When tin monosulfide (SnS) in No. 129 is calculated with HSE, the calculated minimum vertical gap between the valence and conduction bands is 1.11 eV, the calculated band gap with SOC is 1.05 eV and the calculated minimum direct band gap with spin-orbit coupling is 1.11 eV. Experimentally, SnS (Pnma) has a smallest direct gap of 1.23 eV (20 K, photoreflectance). Experimentally, SnS (orthorhombic, Pnma) has a band gap of 1.08 eV (single crystal, 300 K, indirect, optical absorption).
We ran HSE on Ac2FeO8Pu in No. 2 and found that its calculated minimum vertical gap between the valence and conduction bands is 2.49 eV.
When C16H12BrNO2 in No. 2 is calculated with HSE, the calculated minimum vertical gap between the valence and conduction bands is 3.79 eV and the calculated band gap with SOC is 3.74 eV.
When titanium dioxide(B) is calculated with GW (G0W0 from r²SCAN), the calculated minimum vertical gap between the valence and conduction bands is 4.72 eV, the quasiparticle renormalization factor Z at the VBM is 0.73 and the CBM quasiparticle weight Z is 0.73. In the lab, TiO2 (anatase, I41/amd) shows a smallest direct gap of 3.5 eV.